Calculations on a neutral Mn vacancy in TiMnGaC (space group P-6m2) (32-atom cell) with r²SCAN yield an average outward displacement of the defect's nearest neighbors of 0.089 Å and a largest displacement of a host atom of 0.120 Å.

Calculations on I substituting for Te (site 3 of 5) in a sheet of In2Ga4Te5Se (1 in 15) with r²SCAN yield a theoretical largest eigenvalue gap in the neighborhood of the Fermi level of 1.595 eV and a theoretical ε(lowest unoccupied) − ε(highest occupied) of 0.000 eV.

Calculations on substitutional O on the N site (O_N) in trigonal Mo3N6TiZr2 (space group P312) (1 of 18 replaced) with PBEsol yield a substitutional energy of -1.65 eV.

Calculations on an ultrathin sheet of orthorhombic SSeW (space group Pnma) (2L) with r²SCAN yield a theoretical electronic band gap of 1.49 eV. When SSeW (P3m1) is measured, the optical gap is 1.89 eV (film, 1 layer, 4 K, reflectance contrast and photoluminescence).

With AM05, we obtain for tetragonal Cu2PdSc2 (space group P4/mbm) a density of states within about 0.4 eV of the Fermi energy of 0.780 states/eV per atom.

Calculations on substitutional In on the Ga site (In_Ga) in orthorhombic AlCuGaHf (space group Pmmm) (1 of 8 replaced) with rev-vdW-DF2 yield a density of states within about 0.4 eV of the Fermi energy of 0.359 states/eV per atom.

Calculations on a (010)-oriented monoclinic Al5Ti surface (space group C2/m) (12.8 Å slab) with v2-sregTM yield a density of states within about 0.2 eV of the Fermi energy of 0.558 states/eV per atom.

Calculations on tetragonal Al4GaN5 (space group I-4) with r²SCAN yield a formation energy per atom of -1.42 eV per atom.